compound; symmetry; case; functional; remark; result; observed
GePdPt; Amm2, No. 38; under +1.8% shear between [010] and [001]; LAK; -; density of states within about 0.2 eV of the Fermi energy 0.221 states/eV per atom; -
PbSi7; Pm; -; GFN1-xTB (tight binding); -; atomic volume 24.1 Å3/atom; -
As2Ga4PSb; R3m, No. 160; -; GFN1-xTB (tight binding); without LO-TO splitting; highest optical phonon frequency at Γ 324 1/cm; -
AlCu2InO4; P-3m1, No. 164; -0.8% biaxial strain parallel to (0001); PBE+D3(BJ); -; calculated bandgap energy 0.58 eV; -
HfTaMoC3; P3m1; -; PBEsol+SOC; -; calculated bandgap energy 0.00 eV; -
delta-TaN; Fm-3m; -; DFT-r2SCAN; -; atomic volume 10.7 Å3/atom; TaN (P6/mmm): volume 11.28 Å³/atom (diffraction)
AlC3Hf2; P-3m1, No. 164; -; DFT-PBEsol; -; ΔHf -0.43 eV per atom; -
AlBiO3; R3m, No. 160; -; rSCAN; -; hole effective mass mh* harmonically averaged over directions 2.156 m_e; -
GeSi3W2; Cm, No. 8; -2.4% biaxial strain parallel to (001); MACE-MPA-0 (machine-learned potential); -; "strain energy 28.26 meV atom⁻¹; mean biaxial stress (tension positive) -13.87 GPa"; -
NbP; I41md; +1.5% biaxial strain in the (110) plane; SevenNet-0 (machine-learned potential); without LO-TO splitting; highest optical phonon frequency at Γ 303 1/cm; unstrained NbP (I41md): highest zone-centre phonon 391 cm⁻¹ (single crystal, Raman at room temperature)
tungsten disulphide (WS2); P6_3/mmc, No. 194; -1% biaxial strain parallel to (0001); DFT-HSE06; -; calculated bandgap energy 1.43 eV; unstrained WS2 (P63/mmc): band gap 1.35 eV (indirect, bulk)
C2MoTa; Pmm2, No. 25; with the lattice vectors of WMoC2; DFT-PBEsol; -; "density of states within about 0.2 eV of the Fermi energy 0.582 states/eV per atom; average electron speed at the Fermi level 3.945 10⁵ m/s"; -